DFT results

compound & symmetry & method & remark & result & experiment \\
\hline
Heusler Pd$_2$HfIn & - & revTPSS & - & cell parameter a 6.499 Å & a = 6.53 Å (polycrystal, powder XRD) \\
rhombohedral cesium germanium trichloride & - & HSE & - & cell parameter a 7.793 Å; cell length c 9.658 Å & - \\
samarium bismuth tungsten oxide (SmBiW$_2$O$_9$) & #62 & SCAN & - & cell parameter a 32.333 Å; unit-cell edge length b 5.647 Å; cell length c 4.010 Å & a = 32.38, b = 5.664, c = 3.996 Å (293 K, diffraction, on the paper's own axes) \\
wulfenite (lead(II) molybdate) & #88 & r²SCAN+D3 & D3 may have made this false & cell parameter a 5.434 Å; cell length c 11.989 Å & a = 5.47, c = 12.18 Å (scheelite) \\
KYbSiS$_4$ & #4 & B3LYP & - & cell parameter a 6.499 Å; unit-cell edge length b 6.720 Å; cell length c 8.733 Å; β angle 106.31 degrees & a = 6.316, b = 6.557, c = 8.571 Å (single crystal, 298 K, single-crystal X-ray diffraction, on the paper's own axes) \\
C15 ZrZn2 & Fd-3m & B3LYP & - & cell parameter a 7.478 Å & a = 7.381 Å (MgCu2 type) \\
lithium zinc germanide (Li$_2$ZnGe) & #216 & BEEF-vdW & - & cell parameter a 6.197 Å & a = 6.114 Å (cubic, single crystal, 173 K, single-crystal X-ray diffraction) \\
KBH4 & P42/nmc & PBE+D3 & - & cell parameter a 4.639 Å; cell length c 6.516 Å & a = 4.684, c = 6.571 Å (low-temperature tetragonal, below 197 K) \\
Ir3Ge7-type molybdenum antimonide & - & BEEF-vdW & - & cell parameter a 9.709 Å & a = 9.569 Å (cubic Ir3Ge7-type, 300 K, powder X-ray diffraction) \\
AgTe & Pnma & BEEF-vdW & - & cell parameter a 20.576 Å; unit-cell edge length b 9.040 Å; cell length c 4.895 Å & a = 20.1, b = 8.882, c = 4.614 Å (diffraction, on the paper's own axes) \\
KFeO2 & Pbca & GGA-PBE & - & cell parameter a 5.664 Å; unit-cell edge length b 11.329 Å; cell length c 15.966 Å & a = 5.577, b = 11.227, c = 15.89 Å (diffraction, on the paper's own axes) \\
δ-NaAsSe$_2$ & - & optB86b-vdW & - & cell parameter a 5.817 Å; unit-cell edge length b 24.120 Å; cell length c 11.822 Å & a = 5.83, b = 24.27, c = 11.82 Å (diffraction, on the paper's own axes) \\
potassium copper gallium selenide (K$_2$CuGa$_3$Se$_6$) & #15 & MS2 & - & cell parameter a 11.049 Å; unit-cell edge length b 11.075 Å; cell length c 20.828 Å; β angle 97.79 degrees & - \\
La2Zr2O7 & Fd-3m & r²SCANh & - & cell parameter a 10.796 Å & a = 10.786 Å (pyrochlore, single crystal, X-ray diffraction) \\
Ag$_7$PbP$_3$S$_{12}$ & #14 & r²SCAN+rVV10 & - & cell parameter a 10.776 Å; unit-cell edge length b 9.770 Å; cell length c 21.185 Å; β angle 118.89 degrees & - \\
Cr (chromium metal) & #229 & HSE & - & cell parameter a 3.059 Å & a = 2.885 Å (α, cI2, 298 K) \\
Pb$_2$NbO$_2$(SeO$_3$)$_2$Cl & #4 & AM05 & - & cell parameter a 8.808 Å; unit-cell edge length b 5.439 Å; cell length c 10.842 Å; β angle 112.73 degrees & - \\
CuAlTe$_2$ (copper aluminum telluride) & #122 & revPBE+D3 & - & cell parameter a 5.969 Å; cell length c 11.865 Å & a = 5.976, c = 11.8 Å (chalcopyrite, 298 K) \\
BN & F-43m & PBE+D3 & - & cell parameter a 3.607 Å & a = 3.62 Å (zincblende, 298 K) \\
calcite-type vanadium borate & #167 & vdW-DF3-opt2 & - & cell parameter a 4.618 Å; cell length c 14.442 Å & a = 4.573, c = 14.32 Å (diffraction) \\
Ce2O3 & P-3m1 & PBE+D3 & - & cell parameter a 3.814 Å; cell length c 5.996 Å & a = 3.88, c = 6.06 Å (D5_2 type, trigonal) \\
SnF$_4$ (tin tetrafluoride) & #139 & r²SCAN+D3 & - & cell parameter a 4.069 Å; cell length c 7.768 Å & a = 4.05, c = 7.93 Å (diffraction) \\
cesium bismuth selenide (CsBi$_3$Se$_5$) & #62 & r²SCAN+D3 & - & cell parameter a 22.625 Å; unit-cell edge length b 4.151 Å; cell length c 12.422 Å & a = 22.74, b = 4.171, c = 12.472 Å (293 K, diffraction, on the paper's own axes) \\
rock salt europium(II) selenide & - & PBE+D3 & - & cell parameter a 6.010 Å & a = 6.195 Å \\